Simulation summary

Within LDA, tetragonal Au2ZnSiS4 (space group I-4) (remark: doubtful: it includes the strain energy of another functional's geometry) is found to have a formation energy of -0.4 eV per atom.
Within LAK, K2SnBr6 (space group I4/m) is found to have an electron effective mass m* of 0.50 m_0.
Within r²SCAN, monoclinic Ir5Pt3Ni2 (space group Cm) (Cm order with 52% unlike pairs) is found to have a cell length a of 21.89 Å, a b-axis length of 2.718 Å, a c-axis lattice parameter of 4.710 Å, a crystallographic density D_x of 19.77 g/cm³, a mean distance to the closest neighbouring atom of 2.623 Å and a lattice parameter β (conventional cell) of 93.97 °.
tetragonal Hf2Ti3N5 (space group I4/mmm) was studied in r²SCAN, where its formation energy equals -2.0 eV per atom.
Within rVV10, cubic Co2AlSi (space group Fm-3m) (spins ferromagnetic) is found to have a calculated bandgap energy of 0.0 eV.
Within PBEsol, tetragonal AuAlGeSe4 (space group I-4) (on the lattice of AuAlSiSe4) is found to have a bulk modulus K of 47 GPa.
Within PBEsol+DMFT, Zr3NbAl2N2 (space group P3m1) is found to have a calculated bandgap energy of 0.0 eV.
monoclinic Ag2Al2SeS3 (space group C2) was studied in HSE06, where its electron effective mass m* equals 0.22 m_0.
hexagonal UCoGa (space group P-62m) was studied in TM, where its magnetic moment per atom equals 0.4 μ_B/atom. Experimentally, it has a saturation moment per atom of 0.2167 μB (spontaneous magnetization).
Within MACE-MPA-0 (machine-learned potential), La6Bi3PSe2 (space group C2/m) is found to have a formation energy of -1.5 eV per atom.
Within PET-OMat-S (machine-learned potential), trigonal InGa3SbAs3 (space group P3m1) is found to have a bulk modulus K of 51 GPa.
trigonal VPt2Se6 (space group P-3m1) was studied in r2SCAN+D3(BJ), where its magnetic moment per atom equals 0.1 μ_B/atom.
rhombohedral In2Al5P5Sb2 (space group R3m) (-3% uniaxial strain along [11-20]) was studied in HSE06, where its average Poisson strain equals 0.729 %.
Within PBEsol, trigonal Co6NiGe2Si2 (space group P3m1) is found to have a magnetic moment per atom of 0.2 μ_B/atom.
Zr2TiS3Se3 (space group R3) (+0.5% uniaxial strain along [11-20]) was studied in HSE06+D3, where its cell length a equals 6.301 Å, its c-axis lattice parameter equals 18.32 Å, its crystallographic density D_x equals 4.443 g/cm³, its mean distance to the closest neighbouring atom equals 2.504 Å, its smallest first-neighbour distance of sulfur equals 2.447 Å and its longest S bond length in the first coordination shell equals 2.539 Å.
Within SOGGA, monoclinic MnPtSi2 (space group P2_1) is found to have a calculated bandgap energy of 0.0 eV.